First-principles data

Calculations on Be2Zn3S3Se2 (space group R3m) (-0.75% biaxial strain parallel to (0001)) with PET-OMAD-S (machine-learned potential) yield a volume per atom of 18.2 Å3/atom.

With vdW-DF-cx, we obtain for high quartz (SiO2) a volume per atom of 13.9 Å3/atom. Experimentally, SiO2 (P6222) has a volume of 13.23 Å³/atom (diffraction).

With PET-MAD-S 1.6 (machine-learned potential), we obtain for hafnium iron tin carbide (Hf2Fe4SnC) (space group P4/mmm) a volume per atom of 12.9 Å3/atom.

Calculations on GeSSe (space group P3m1) with LDA yield a volume per atom of 20.2 Å3/atom.